| compound | symmetry | lab value | method | remark | result |
|---|---|---|---|---|---|
| Rb₂CoH₅ | Cmcm | - | r2SCAN meta-GGA | - | computed least direct gap 1.70 eV |
| PmTaO₄ | C2/c | - | HSE06 hybrid DFT | 4f levels left out | computed least direct gap 5.89 eV |
| LiCl | P6₃mc | LiCl (rock salt, Fm-3m): band gap = 9.4 eV (mostly low-temperature values) | HSE06 hybrid DFT | - | computed least direct gap 7.42 eV |
| YP₁₂I₃ | P1̄ | - | HSE06 hybrid DFT | - | computed least direct gap 0.86 eV; computed band gap with spin-orbit coupling 0.86 eV |
| Na3O(NO2) | Cmm2 | - | HSE06 hybrid DFT | - | computed least direct gap 2.43 eV |
| TlCuThTe3 | Cmcm | - | HSE06 hybrid DFT | - | computed least direct gap 1.71 eV |
| Li₂CN₂ | I4/mmm | density = 1.51 g/cm³ (tetragonal) | HSE06 hybrid DFT | - | computed least direct gap 4.87 eV; density 1.54 g/cm³ |
| K₂GaSb₂ | Pnma | - | r²SCAN+rVV10 | - | computed least direct gap 1.30 eV |
| CsHTe·H₂O | P1 | - | HSE06 hybrid DFT | - | computed least direct gap 3.65 eV; computed band gap with spin-orbit coupling 3.49 eV |
| Pb(SCN)Cl | C2/m | - | r2SCAN meta-GGA | - | computed least direct gap 3.19 eV |
| RbTa3O6 | P-62m | - | r²SCAN+rVV10 | - | computed least direct gap 0.54 eV |
| Ga₉As₇S₂Cl₂ | Pmn2₁ | - | HSE06 hybrid DFT | - | computed least direct gap 1.39 eV |
| CaIrO3-type Al₂O₃ | Cmcm | Al2O3 (corundum, R-3c): density = 4 g/cm³ (ruby); Al2O3 (hR10, R-3c): band gap = 8.7 eV (ceramic, >99% purity) | HSE06 hybrid DFT | - | computed least direct gap 6.57 eV; density 4.17 g/cm³; energy above competing phases 292 meV/atom |
| HgBr₂ | P4₂/nmc | HgBr2 (Cmc21): band gap = 3.6 eV; HgBr2 (rhombic, Cmc21): density = 6.109 g/cm³ (298 K) | HSE06+D3 | - | computed least direct gap 2.43 eV; density 6.23 g/cm³; energy above competing phases 24 meV/atom |
| Sr₃PbS₄ | Pm3̄m | - | HSE06 hybrid DFT | - | computed least direct gap 1.95 eV; computed band gap with spin-orbit coupling 0.79 eV |
| SrHSeBr | C2/m | - | HSE06 hybrid DFT | - | computed least direct gap 4.27 eV |
| KBe₂(BO₃)F₂ | R32 | optical gap = 8.43 eV (UV absorption edge) | HSE06 hybrid DFT | - | computed least direct gap 8.14 eV |
| LiNbO₃ | Pna2₁ | LiNbO3 (R3c): smallest direct gap = 4.12 eV (optical absorption) | HSE06 hybrid DFT | - | computed least direct gap 4.64 eV |
| PbHgS₂ | P3m1 | - | HSE06+D3 | - | computed least direct gap 1.38 eV; density 7.66 g/cm³; energy above competing phases 51 meV/atom |
| Y₂TeO₆ | P321 | - | HSE06 hybrid DFT | - | computed least direct gap 5.43 eV; computed band gap with spin-orbit coupling 5.30 eV; density 5.44 g/cm³; energy above competing phases -122 meV/atom |
| wurtzite-stannite Cu₂CdGeS₄ | Pmn2₁ | band gap = 2.05 eV (orthorhombic wurtzite-like, quoted from earlier experiment) | HSE06 hybrid DFT | - | computed least direct gap 1.72 eV |
| CaZn₂N₂ | P3̄m1 | band gap = 1.92 eV (trigonal, isostructural to CaMg2N2, ceramic, 300 K, photoluminescence) | HSE06 hybrid DFT | - | computed least direct gap 1.89 eV |
| orthorhombic perovskite NaPaO₃ | - | - | HSE06 hybrid DFT | - | computed least direct gap 5.08 eV |
| LuCl₃ | C2/m | - | HSE06 hybrid DFT | - | computed least direct gap 6.26 eV |